Computed values

Crystal	Symmetry	Case	Theory	Result	experiment
Rb3Sb2Br9	P-3m1	on the r2SCAN+rVV10 structure	LC-ωPBE	theoretical minimum vertical gap between the valence and conduction bands 6.35 eV	optical gap 2.48 eV (at an unstated temperature)
RbAuCl4	C2/c	-	revPBE+D3	lattice parameter along the a axis 12.394 angstrom; b 5.792 angstrom; c-axis lattice parameter 10.051 angstrom; unit cell parameter beta 101.45 deg	b = 5.902 Å (crystal structure determination, on the paper's own axes)
cubic perovskite KZnF3	-	-	HSE06+D3	isotropic shear modulus 40.2 GPa; aggregate Young's modulus 104 GPa; ν_iso 0.292; elastic tensor component C11 144 GPa; elastic tensor component C12 52.7 GPa; elastic tensor component C13 52.7 GPa	shear modulus 39.2 GPa (cubic perovskite, 295 K, Hill average of measured single-crystal elastic constants, ultrasonic pulse), Poisson's ratio 0.289 (cubic perovskite, 295 K, Hill average of measured single-crystal elastic constants, ultrasonic pulse), C11 134.5 GPa, C12 52.7 GPa
1T-NiTe2	-	-	PBEsol	P-wave velocity 3.70 km/s; transverse sound velocity v_t 2.02 km/s; Debye characteristic temperature 235 K	-